Calculated properties

Task: estimate the r2SCAN result for titanite-type CaSi2O5 (C2/c).
Answer: mean distance from Si to its 4 nearest neighbours 1.700 Å

Q: What does HSE06 give for MoP (P-6m2) (+1.5% biaxial strain in the (11-20) plane)?
A: The volume is 14.4 Å³ per atom.
In experiments on unstrained MoP (P-6m2), the volume is 14.35 Å³/atom (diffraction).

Q: What does PBEsol give for Hf2Ti2CN3 (Pmm2)?
A: The volume is 10.6 Å³ per atom.

Task: estimate the PET-OMAD-S (machine-learned potential) result for In$_2$Ga$_3$P$_2$Bi$_3$ (R3m, #160).
Answer: volume 28.9 Å³ per atom

Task: estimate the PBEsol result for hafnium monosilicide (Cmcm, #63).
Answer: resistivity at 300 K 11.2 μΩ cm

Q: What does PET-OMat-S (machine-learned potential) give for CaAg2Sn (P4/mmm)?
A: The volume is 22.8 Å³ per atom.

Q: What does vdW-DF2 give for NaPt$_2$Te$_3$ (R$\bar{3}$m, #166)?
A: The formation energy is -0.43 eV per atom.

Q: What does r2SCAN give for KAgCdSeS (P$\bar{1}$, #2)?
A: The hole mass (harmonic mean over directions) is 0.953 m_e and the highest zone-centre vibration of the computed cell is 337.1 cm⁻¹.

Task: estimate the MS-PBEl result for ZnGaAlS$_4$ (I$\bar{4}$, #82) (remark: doubtful: it includes the strain energy of another functional's geometry).
Answer: formation energy -0.86 eV per atom

Task: estimate the HSE12 result for WPdNi$_4$ (F$\bar{4}$3m, #216).
Answer: volume 11.6 Å³ per atom

Task: estimate the PBE0 result for RbTlS (R3m, #160).
Answer: theoretical band gap 2.76 eV

Task: estimate the r2SCAN result for Rb$_4$HClBr$_2$ (P2/m, #10) (-2% uniaxial strain parallel to [001]).
Answer: energy relative to the unstrained cell 0.682 meV/atom and uniaxial stress, positive in tension -0.288 GPa

Task: estimate the BEEF-vdW result for Mg$_3$SnTe$_4$ (R$\bar{3}$m, #166) (remark: doubtful: it includes the strain energy of another functional's geometry).
Answer: formation energy -0.66 eV per atom

Task: estimate the N12 result for AuGa (P$\bar{6}$m2, #187).
Answer: density of states within about 0.2 eV of the Fermi level 0.288 states/eV per atom and mean Fermi velocity 11.34 10⁵ m/s

Task: estimate the PBEsol+DMFT result for nickel phosphorus triselenide (C2/m, #12) ((001) biaxial strain, ε$_∥$ = +3.6%, ε$_⊥$ = 0) (remark: not the ground state).
Answer: largest lasting moment of a d shell in the paramagnet 1.821 μB and largest instantaneous moment of a d shell 1.882 μB

Q: What does HSEsol give for Cs$_2$LiScCl$_6$ (P$\bar{3}$m1, #164) (keeping the Cs$_2$LiAlCl$_6$ lattice)?
A: The theoretical band gap is 5.42 eV.

Q: What does PET-OMAD-S (machine-learned potential) give for Lu2SiSe (R-3m)?
A: The shear modulus (Hill average) is 18.12 GPa, the Young's modulus (Hill average) is 49.22 GPa, the elastic constant C11 is 76.12 GPa, the elastic constant C12 is 36.97 GPa, the elastic constant C13 is 60.54 GPa and the elastic constant C33 is 76.92 GPa.

Q: What does r2SCAN give for LaInF$_6$ (Fm$\bar{3}$m, #225) (biaxial ε$_∥$ = -1%, (001) plane)?
A: The volume is 21.0 Å³ per atom.

Task: estimate the r2SCAN result for AlBNP (P3m1, #156) ((0001) biaxial strain, ε$_∥$ = +1.5%, ε$_⊥$ = 0).
Answer: energy relative to the unstrained cell 7.160 meV/atom and mean in-plane stress, positive in tension 6.673 GPa

Q: What does PBEsol give for Rb$_2$Pb$_2$S$_3$ (C2/m, #12)?
A: The transverse speed of sound in a polycrystal is 1.199 km/s and the elastic Debye temperature is 123.6 K.

Task: estimate the HSE06 result for Zr3TaC2N2 (R-3m) (-3% biaxial strain in the (0001) plane).
Answer: theoretical band gap 0.00 eV

Task: estimate the r2SCAN result for AlB$_4$P$_3$As$_2$ (R3m, #160).
Answer: formation energy -0.24 eV per atom

Task: estimate the optPBE-vdW result for LaYSn$_2$ (Amm2, #38).
Answer: theoretical band gap 0.00 eV

Q: What does N12 give for KRbAuBr$_3$Cl (Pm, #6)?
A: The theoretical band gap is 0.00 eV.

Q: What does LDA give for LiTaTe2 (P63/mmc)?
A: The volume is 21.7 Å³ per atom.

Q: What does r2SCAN+rVV10 give for Ti$_4$GaO$_2$S (P$\bar{6}$m2, #187)?
A: The formation energy is -1.82 eV per atom.

Q: What does PBEsol give for Cu$_2$Fe$_2$Te$_3$S (C2, #5) (remark: not the ground state)?
A: The volume is 21.1 Å³ per atom.

Q: What does AM05 give for Ti2Rh (I4/mmm)?
A: The lowest optical phonon at the zone centre (negative if imaginary) is 179.0 cm⁻¹.

Task: estimate the MACE-MPA-0 (machine-learned potential) result for IrGe$_2$ (Fm$\bar{3}$m, #225).
Answer: lowest optical phonon at the zone centre (negative if imaginary) 153.9 cm⁻¹

Q: What does r2SCAN give for Ru$_4$HfSi$_3$ (Im$\bar{3}$m, #229)?
A: The volume is 13.4 Å³ per atom.

Q: What does OFR2 give for Ti$_4$PdAg (Cmmm, #65)?
A: The formation energy is -0.24 eV per atom.

Q: What does PBEsol give for AgInSn$_2$ (P4/mmm, #123) (+6.75% [100]/[001] shear strain) (remark: doubtful)?
A: The energy relative to the unstrained cell is 2.032 meV/atom.